DFT (LDA) predicts that CdCl2-type cadmium bromide (+4.5% [11-20] uniaxial strain, lateral dimensions fixed) has a strain energy of 8.181 meV per atom and a σ (uniaxial, tension positive) of 2.176 GPa. PET-OMAD-S (machine-learned potential) predicts that As2O6Sr (space group P-31m, #162) has a volume of 12.7 A^3/atom. CHGNet 0.3.0 (machine-learned potential) predicts that ScAlN2 (space group P4/mmm) (-1.5% uniaxial strain along [110]) has a volume of 10.1 A^3/atom. DFT-PBEsol predicts that CdTi2 (space group I4/mmm, #139) (ε_biax = +1.6% in the (001) plane, all other strains zero) (remark: doubtful) has an ab-plane unscreened plasma frequency of 3.158 eV. PET-OMAD-S (machine-learned potential) gives B20 AlPt (space group P213, #198) (at 5 GPa) a B_0 of 208 GPa. DFT-PBE gives ordered ZnS0.5Te0.5 (space group P3m1, #156) a computed band-gap energy of 0.28 eV. In experiments on ZnS0.5Te0.5 (alloy), the band gap is 2.36 eV. DFT-PBEsol gives zinc-blende ZnSe (space group F-43m) (+2% biaxial strain in the (111) plane) a softest optical mode frequency at q = 0 (negative if unstable) of 197.9 1/cm. DFT (r2SCAN) gives rock-salt zirconium nitride an electronic DOS in a window of about ±0.4 eV centered on the Fermi energy of 0.320 states/eV per atom, a polarization-averaged intraband plasma energy of 8.904 eV and a product of resistivity and electron mean free path, averaged over directions of 6.690 10⁻¹⁶ Ω m². In the lab, ZrN (Fm-3m) shows a plasma energy of 7.35 eV (film, 295 K, Drude-Lorentz fit to published optical spectra). DFT (r2SCAN) gives AlB2-type niobium diboride an electronic DOS in a window of about ±0.4 eV centered on the Fermi energy of 0.316 states/eV per atom. PET-OMat-S (machine-learned potential) predicts that C3TaTiW (space group I4mm, #107) has a B_0 of 316 GPa. DFT-PBEsol gives zinc-blende tin carbide an a-axis length of 5.034 Å, a density of 6.806 g/cc, an average nearest-neighbor distance ⟨d_NN⟩ of 2.180 Å and an avg. distance from Sn to its 4 NNs of 2.180 Å. DFT (r2SCAN) gives B11 ZrAg (space group P4/nmm) a volume of 20.0 A^3/atom. As measured, ZrAg (P4/nmm) has a volume of 19.85 Å³/atom (diffraction). PET-OMAD-S (machine-learned potential) gives In2LiPt (space group Fm-3m, #225) a longitudinal acoustic velocity (polycrystalline average) of 3.553 km/s, a transverse acoustic velocity v_T in polycrystalline form of 1.630 km/s and an elastic Debye temperature θ_D of 211.6 K. DFT-PBEsol predicts that CGeMo2 (space group P63/mmc, #194) (using the Ti2CGe cell parameters) has an average nearest-neighbor distance ⟨d_NN⟩ of 2.260 Å and an average of the 3 shortest interatomic distances from the Mo site of 2.108 Å. DFT-PBEsol gives γ-titanium aluminide (ε_biax = +3% in the (001) plane, all other strains zero) a softest optical mode frequency at q = 0 (negative if unstable) of 255.1 1/cm, a basal-plane resistivity due to electron-phonon scattering at 300 K of 19.41 uOhm cm, a c-axis electron-phonon resistivity at 300 K of 32.75 uOhm cm, an electron-phonon interaction constant lambda of 0.441 and an average distance an electron travels between collisions at 300 K of 4.642 nm. In the lab, unstrained TiAl (phase not stated) shows a resistivity of 48.5 μΩ cm (fused sample). PBEsol on HSE06 bands + spin-orbit coupling predicts that BGaP2 (space group P3m1, #156) ((0001) biaxial strain, ε = +2%) has an isotropically averaged electron mobility μ_e at 300 K of 210.8 cm²/(V s), a 300 K electron mobility averaged within the strain plane of 230.0 cm²/(V s), a μ_e,⊥(300 K) along the strain-plane normal of 172.6 cm²/(V s), a directionally averaged hole mobility at 300 K of 508.5 cm²/(V s), a mean μ_p within the strained plane at T = 300 K of 582.8 cm²/(V s) and a hole mobility μ_⊥ at 300 K (perpendicular to the strain plane) of 360.1 cm²/(V s).